First-principles data

monoclinic F3OOs (space group Cc, #9) | r2SCAN+rVV10 | site magnetic moment (max.): 0.88 Bohr magnetons | saturation magnetic polarisation Js: 0.00 T | magnetic energy difference ΔE = E_other − EFM (lowest-energy other order): -170 meV per magnetic atom
rhombohedral GdKSe2 (space group R-3m, #166) | r2SCAN meta-GGA | density ρ: 4.96 g/cm^3 | energy relative to competing phases: -195 meV/atom | energy of cohesion: 4.50 eV per atom
rhombohedral MgMnO3 (space group R3c, #161) | r2SCAN+U | formation energy from the elements: -2.33 eV per atom
monoclinic LiMo3N2S4 (space group Cm, #8) | r2SCAN+rVV10 | density ρ: 4.99 g/cm^3 | energy relative to competing phases: 103 meV/atom | energy of cohesion: 4.98 eV per atom | density of states at the Fermi level: 0.20 per eV per atom
tetragonal Cl3KMn (space group P4/mbm, #127) | PBEsol+DMFT at 600 K, paramagnetic | max. local √⟨m_z²⟩ (DMFT): 4.87 Bohr magnetons | maximum persistent local moment μ_loc (one Cartesian component, paramagnetic DMFT): 4.9 Bohr magnetons | PM-phase electronic gap within DMFT: 4.5 eV
monoclinic Ge2RuTb2 (space group C2/m, #12) | DFT (PBE) (remark: 4f moments left out) | magnetic moment: 0.00 Bohr magnetons per atom
monoclinic LaMnN4Sr (space group P2_1/m, #11) | r2SCAN meta-GGA | formation energy from the elements: -0.91 eV per atom
monoclinic Cl3N3S3 (space group P2_1/m, #11) | r2SCAN+rVV10 | magnetic moment: 0.00 Bohr magnetons per atom
tetragonal Cu13Se16Ti5 (space group I-4, #82) | r2SCAN+rVV10 | density ρ: 5.46 g/cm^3 | energy relative to competing phases: 29 meV/atom | energy of cohesion: 4.23 eV per atom
tetragonal BHO2 (space group P4_1, #76) | r2SCAN meta-GGA | magnetic moment: 0.00 Bohr magnetons per atom
cubic double perovskite MnMoO6Sr2 | r2SCAN+U | site magnetic moment (max.): 4.11 Bohr magnetons | saturation magnetic polarisation Js: 0.00 T | magnetic energy difference ΔE = E_other − EFM (lowest-energy other order): -19 meV per magnetic atom [experimental value: MnMoO6Sr2 (P21/c): ordered moment = 4.17 μB (for Mn, 1.8 K, neutron powder diffraction)]
orthorhombic C2NaO6Pr (space group Pmc2_1, #26) | DFT (PBE) (remark: 4f levels left out) | calculated energy gap: 4.69 eV
orthorhombic GaRbSnTe4 (space group I222, #23) | r2SCAN+rVV10 | magnetic moment: 0.00 Bohr magnetons per atom
tetragonal INO2 (space group P4bm, #100) | HSE06 hybrid DFT | calculated energy gap: 2.24 eV
hexagonal MgN2V (space group P6_3/mmc, #194) | r2SCAN meta-GGA | formation energy from the elements: -1.15 eV per atom
cubic Cs2F6PbZn (space group Fm-3m, #225) | an optimally tuned hybrid with spin-orbit coupling | calculated energy gap: 6.90 eV